- monoclinic ZrO2 (P21/c), (010) face, 5.2 Å slab: GGA-PBE conduction band minimum below the vacuum level 1.71 eV [observed: ZrO2 (phase not stated): electron affinity = 2.4 eV]
- Lu2Si3N4O3 (P-421m), (100) surface, 7.6 Å film: GGA-PBEsol ionization potential 4.54 eV
- GeCrTe3 (R-3), 2D sheet, 2-layer: WC highest spin moment of any atom 3.154 μB
- IrCu (P-6m2), (11-20) face, 5.3 Å slab: GGA-PBEsol specific surface energy 2.56 J/m²
- tetradymite-type Bi2Te2Se (R-3m), 2D sheet, 3-layer: vdW-DF2 conduction band minimum below the vacuum level 5.01 eV
- ordered Sc0.6In0.4N (C2/m): GGA-PBE mean atomic volume 12.2 Å^3/atom
- α-LiAlO2 (R-3m), (11-20) surface, 8.4 Å film: HSE06@PBE calculated band gap 5.18 eV
- GePbSi2C3Sn (Pm): LDA mean atomic volume 15.2 Å^3/atom
- Cs2TeI6 (Fm-3m), (111) surface, 20.1 Å film: PBE0@PBE ionization potential 6.52 eV
- FeB4 (Pnnm): r²SCAN (remark: doubtful: it includes the strain energy of another functional's geometry) formation energy -0.09 eV/atom
- TiSnO4 (Cmmm), V substituting for Ti, 1 in 4: GGA-PBE (remark: doubtful: it includes the strain energy of another functional's geometry) energy of substitution 2.37 eV
- ScVAs2Br2 (Pm): PBE+D3(BJ) mean atomic volume 22.8 Å^3/atom
- MgO: HSE06 calculated band gap 6.45 eV [observed: band gap = 7.8 eV (magnesia)]
- Co2Ni3Si10 (Immm): GGA-PBEsol mean atomic volume 12.7 Å^3/atom
- HfNiSi2 (Pmn21), (100) face, 3.9 Å slab: PET-OMat-S (machine-learned potential) specific surface energy 1.39 J/m²
- ordered TlCl0.5Br0.5 (R-3m), (11-20) face, 4.5 Å slab: HSE06 ionization potential 6.38 eV
- NbTe4 (P4/mcc): PET-OMat-S (machine-learned potential) mean atomic volume 30.0 Å^3/atom [observed: volume = 27.67 Å³/atom (diffraction)]
- In2Ga2Te2SeS (Cm): rev-vdW-DF2 mean atomic volume 29.5 Å^3/atom
- TiSi (Cmmm), (010) face, 12.3 Å slab: WC vacuum work function 3.40 eV
- FePd (P-6m2): MACE-MPA-0 (machine-learned potential) lowest optical-branch frequency at the BZ center (negative for an imaginary mode) 116.5 cm-1
- ScIn4GaN6 (P3m1), In-site Sn (Sn_In) (site 2 of 4), site fraction 1/12: GGA-PBE (remark: doubtful: it includes the strain energy of another functional's geometry) energy of substitution 0.41 eV
- CdCl2 (R-3m), 2D sheet, 5-layer: HSE06@PBE ionization potential 8.90 eV
- Ga3PAs2 (P3m1), (11-20) surface, 5.9 Å film: PBE0@PBE calculated band gap 1.53 eV
- antifluorite K2PtCl6: GGA-PBEsol mean atomic volume 25.4 Å^3/atom [observed: volume = 25.77 Å³/atom (295 K, diffraction)]
- Sn3SiGe2C2 (Cmm2): optB88-vdW mean atomic volume 21.0 Å^3/atom
- ordered W0.5Mo0.5S2 (P-6m2), Mo-site Sb (Sb_Mo), site fraction 1/4: r2SCAN+D3(BJ) energy of substitution 5.72 eV
- 3R-MoSe2 (R3m), 2D sheet, 3-layer: LDA calculated band gap 0.87 eV [observed: MoSe2 (3-layer polytype, R3m): optical gap = 1.4 eV (nanostructure, 2 layers, 4 K, photoluminescence)]
- 4H-Ag (P63/mmc), (0001) face, 16.3 Å slab: PBE+D4 (remark: doubtful: the k-mesh, or the interpolation on it, may be too coarse) vacuum work function 4.53 eV [observed: Ag (Fm-3m): work function = 4.74 eV]
- HgZn5Te6 (Cm), (010) face, 13.0 Å slab: GGA-PBEsol conduction band minimum below the vacuum level 3.74 eV
- orthorhombic BaF2 (Pnma): SevenNet-0 (machine-learned potential) mean atomic volume 18.9 Å^3/atom [observed: BaF2 (Fm-3m): volume = 19.86 Å³/atom (diffraction)]
- TaW3Ag (Cm), (010) face, 6.8 Å slab: EAM (force field) specific surface energy 1.91 J/m²
- IrSe2 (C2/m): r2SCAN+rVV10 electronic DOS in a window of about ±0.4 eV centered on the Fermi energy 0.259 states/eV per atom